Calculated properties

Task: estimate the HSE06 hybrid DFT result for GaAlB2P4 [Pm] (remark: doubtful: it includes the strain energy of another functional's geometry).
Answer: ΔE_f -0.24 eV/atom

Q: What does PET-MAD-S 1.6 (machine-learned potential) give for monoclinic Ag2ZnSiO4 [Pc, #7] (-3% biaxial strain parallel to (001))?
A: The lowest q = 0 optical phonon frequency ν_opt (minus sign if imaginary) is 48.16 cm⁻¹.

Q: What does MACE-MPA-0 (machine-learned potential) give for cubic InSnCu4 [F-43m, #216]?
A: The bulk modulus is 84 GPa.

Task: estimate the r2SCAN meta-GGA result for orthorhombic ordered In0.8Ga0.2As [Imm2, #44].
Answer: a-axis lattice constant 4.255 Å, b-axis lattice constant 21.30 Å, c-axis lattice parameter 6.019 Å, D_calc 5.502 g/cm^3, average nearest-neighbour interatomic distance 2.569 Å and minimum first-shell distance around As 2.462 Å

Q: What does r2SCAN meta-GGA give for Cd5STe4 [R3m] (+1.6% uniaxial strain along [1-100], other dimensions held) (remark: without LO-TO splitting)?
A: The ω_max(Γ) is 264 cm⁻¹.

Task: estimate the r2SCAN meta-GGA result for rhombohedral Ga4AlP3As2 [R3m, #160] (+3% biaxial strain parallel to (10-10)).
Answer: computed direct gap E_g,dir 1.214 eV

Task: estimate the MACE-MPA-0 (machine-learned potential) result for tetragonal MnFe2CuN [P4/mmm, #123].
Answer: ΔE_f -0.10 eV/atom

Task: estimate the DFT-LDA result for tetragonal CaCo2Si2 [I4/mmm, #139] (+1.2% biaxial strain parallel to (001)).
Answer: DOS within ~0.2 eV of E_F 0.513 states/eV per atom, strain energy E_s 3.706 meV/atom and average in-plane stress (tensile positive) 3.180 GPa

Q: What does DFT (PBEsol) give for Heusler FeCo2Ge [Fm-3m] (remark: without LO-TO splitting)?
A: The ω_max(Γ) is 252 cm⁻¹.

Task: estimate the DFT (PBEsol) result for cubic Y6Al2O [Fm-3m, #225] (remark: without LO-TO splitting).
Answer: ω_max(Γ) 386 cm⁻¹

Q: What does vdW-DF-cx give for cubic ordered Ba0.25Sr0.75Te [Pm-3m, #221]?
A: The ΔE_f is -1.78 eV/atom.

Q: What does RPA@r²SCAN give for TaVCrRu [P4mm]?
A: The ΔE_f is -0.27 eV/atom.

Task: estimate the SevenNet-0 (machine-learned potential) result for Nb8AsP7 [Cmm2] (at 6 GPa) (remark: without LO-TO splitting).
Answer: ω_max(Γ) 350 cm⁻¹

Q: What does AM05 give for orthorhombic SrZnHgAl2 [Cmcm, #63]?
A: The volume is 21.5 A^3/atom.

Q: What does DFT (PBEsol) give for CaF2 [P42/mnm] (remark: without LO-TO splitting)?
A: The ω_max(Γ) is 429 cm⁻¹.
Experimentally, CaF2 (fluorite, Fm-3m) has a highest zone-centre phonon of 320 cm⁻¹ (Raman spectroscopy).

Q: What does MACE-MPA-0 (machine-learned potential) give for rhombohedral La2NiZn [R3m, #160] (remark: doubtful: it relaxed to a cell whose proportions differ from the given one's by over 8%; without LO-TO splitting)?
A: The ω_max(Γ) is 154 cm⁻¹.

Q: What does DFT (PBEsol) give for tetragonal CaCu2GaAl [I-4m2, #119]?
A: The ΔE_f is -0.28 eV/atom.

Q: What does r²SCAN+rVV10 give for tetragonal Mg2SiGeBi4 [I-4, #82]?
A: The computed energy band gap is 0.00 eV.

Task: estimate the HSE06 hybrid DFT result for InGa4Sb3Te3 [Pmm2] (remark: doubtful: it includes the strain energy of another functional's geometry).
Answer: mixing energy relative to Ga5Sb3Te3 and In5Sb3Te3 in the Pmm2 structure 11.16 meV/atom

Task: estimate the GW (G0W0 from r²SCAN) result for tetragonal ordered Sn0.75Ge0.25O2 [P-4m2, #115] (+2% (110) biaxial strain, out-of-plane dimension fixed).
Answer: computed direct gap E_g,dir 3.177 eV

Task: estimate the DFT-LDA result for cubic LuAl [Pm-3m, #221].
Answer: bulk modulus 78 GPa

Q: What does HSE06 hybrid DFT give for trigonal InGa2AsSb2 [P3m1, #156] (-1.5% biaxial strain parallel to (10-10))?
A: The volume is 28.4 A^3/atom.

Q: What does SevenNet-l3i5 (machine-learned potential) give for orthorhombic Y2GeO5 [Cmc21, #36] (+1% biaxial strain parallel to (001))?
A: The volume is 14.2 A^3/atom.
When unstrained Y2GeO5 (C2/c) is measured, the volume is 14.09 Å³/atom (300 K, diffraction).

Task: estimate the r2SCAN meta-GGA result for Ga2Se3 [I41md] (+2.4% biaxial strain in the (001) plane).
Answer: strain energy E_s 7.474 meV/atom and average in-plane stress (tensile positive) 1.697 GPa